Simulation summary

formula, space group, functional, remark, result, experiment
VS4At, P-1, HSE06 hybrid DFT, -, maximum absolute local magnetic moment on V (atomic-sphere integration) 1.12 μB, -
silver nickel fluoride AgNi2F6, No. 136, HSE06 hybrid DFT, -, maximum absolute local magnetic moment on Ni (atomic-sphere integration) 1.74 μB; maximum absolute local magnetic moment on Ag (atomic-sphere integration) 0.63 μB, -
rubidium copper cobalt bromide RbCuCo2Br8, No. 147, HSE06 hybrid DFT, -, maximum absolute local magnetic moment on Co (atomic-sphere integration) 2.54 μB; maximum absolute local magnetic moment on Cu (atomic-sphere integration) 0.63 μB; maximum absolute local magnetic moment on Br (atomic-sphere integration) 0.10 μB, -
barium nickel fluoride BaNi2F6, No. 162, HSE06 hybrid DFT, -, maximum absolute local magnetic moment on Ni (atomic-sphere integration) 1.76 μB, -
BBaCuNdO5, No. 100, HSE06 hybrid DFT, 4f moments left out, maximum absolute local magnetic moment on Cu (atomic-sphere integration) 0.68 μB, -
La5MnOs3O16, P-1, HSE06 hybrid DFT, -, maximum absolute local magnetic moment on Mn (atomic-sphere integration) 4.15 μB; maximum absolute local magnetic moment on Os (atomic-sphere integration) 1.37 μB; maximum absolute local magnetic moment on O (atomic-sphere integration) 0.15 μB, -
potassium cadmium manganese chloride K2CdMnCl6, No. 225, HSE06 hybrid DFT, -, maximum absolute local magnetic moment on Mn (atomic-sphere integration) 4.45 μB, -
cesium gallium uranium bromide CsGaUBr6, No. 163, HSE06 hybrid DFT, -, maximum absolute local magnetic moment on U (atomic-sphere integration) 1.95 μB, -
Fe3O14P4, No. 14, HSE06 hybrid DFT, -, maximum absolute local magnetic moment on Fe (atomic-sphere integration) 4.03 μB, -
Ni5P6TeO24, R3, HSE06 hybrid DFT, -, maximum absolute local magnetic moment on Ni (atomic-sphere integration) 1.81 μB, -
KBiVBr6, P-31c, HSE06 hybrid DFT, -, maximum absolute local magnetic moment on V (atomic-sphere integration) 2.60 μB, -
barium gadolinium iron oxide Ba2GdFeO6, No. 225, HSE06 hybrid DFT, -, maximum absolute local magnetic moment on Gd (atomic-sphere integration) 6.83 μB; maximum absolute local magnetic moment on Fe (atomic-sphere integration) 2.78 μB, -
Ca2FeO6Te, No. 2, HSE06 hybrid DFT, -, maximum absolute local magnetic moment on Fe (atomic-sphere integration) 3.41 μB, -
strontium iron indium oxide Sr4Fe3InO12, No. 229, HSE06 hybrid DFT, -, maximum absolute local magnetic moment on Fe (atomic-sphere integration) 3.26 μB, -
MgMnO12P3Ti, No. 9, HSE06 hybrid DFT, -, maximum absolute local magnetic moment on Mn (atomic-sphere integration) 3.27 μB, -
C40H24F4N2O8Ru2, No. 2, HSE06 hybrid DFT, -, maximum absolute local magnetic moment on Ru (atomic-sphere integration) 0.74 μB, -
tantalum tungsten sulfide Ta3WS8, No. 44, HSE06 hybrid DFT, -, maximum absolute local magnetic moment on Ta (atomic-sphere integration) 0.37 μB, -
tantalum molybdenum selenide TaMoSe4, No. 187, HSE06 hybrid DFT, -, maximum absolute local magnetic moment on Ta (atomic-sphere integration) 0.36 μB, -
copper difluoride (CuF2), No. 65, HSE06 hybrid DFT, -, maximum absolute local magnetic moment on Cu (atomic-sphere integration) 0.80 μB, "CuF2 (P21/c): ordered moment = 0.75 μB (for Cu, at 1.9 K, by neutron diffraction, on a powder)"
alpha-Fe2O3, R-3c, HSE06 hybrid DFT, -, maximum absolute local magnetic moment on Fe (atomic-sphere integration) 3.94 μB, "ordered moment = 4.9 μB (hematite, for Fe, bulk)"
lanthanum tin oxide La3SnO3, No. 12, HSE06 hybrid DFT, -, maximum absolute local magnetic moment on Sn (atomic-sphere integration) 0.12 μB, -
potassium manganese tungsten oxide K2MnW3O12, No. 166, HSE06 hybrid DFT, -, maximum absolute local magnetic moment on Mn (atomic-sphere integration) 2.54 μB, -
Fr2NiF4, I4/mmm, HSE06 hybrid DFT, -, maximum absolute local magnetic moment on Ni (atomic-sphere integration) 1.74 μB, -
strontium iron gold oxide Sr2FeAuO6, No. 12, HSE06 hybrid DFT, -, maximum absolute local magnetic moment on Fe (atomic-sphere integration) 3.89 μB, -